{"compound": "YSb3S6", "space_group": "P21/m", "method": "hybrid DFT (HSE06)", "calculated band gap [eV]": 1.51}
{"compound": "BaPdTl3", "space_group": "I4mm", "method": "DFT (r2SCAN)", "calculated band gap [eV]": 0.00}
{"compound": "Sr19Ga9N9", "space_group": "C2/m", "method": "hybrid DFT (HSE06)", "calculated band gap [eV]": 0.00}
{"compound": "wolframite-type ScNbO4", "space_group": "P2/c", "method": "G0W0 with spin-orbit coupling", "calculated band gap [eV]": 5.48, "experimental value": "optical gap = 4.8 eV (from a fit with excitons, not a Tauc plot, at room temperature, by diffuse reflectance, on a powder)"}
{"compound": "InAsO3", "space_group": "R3m", "method": "hybrid DFT (HSE06)", "calculated band gap [eV]": 4.47}
{"compound": "CsYF4", "space_group": "Cmcm", "method": "hybrid DFT (HSE06)", "calculated band gap [eV]": 8.35}
{"compound": "NaBa3NbO6", "space_group": "R-3c", "method": "hybrid DFT (HSE06)", "calculated band gap [eV]": 4.64}
{"compound": "La2CuInS5", "space_group": "Pnma", "method": "hybrid DFT (HSE06)", "calculated band gap [eV]": 1.84}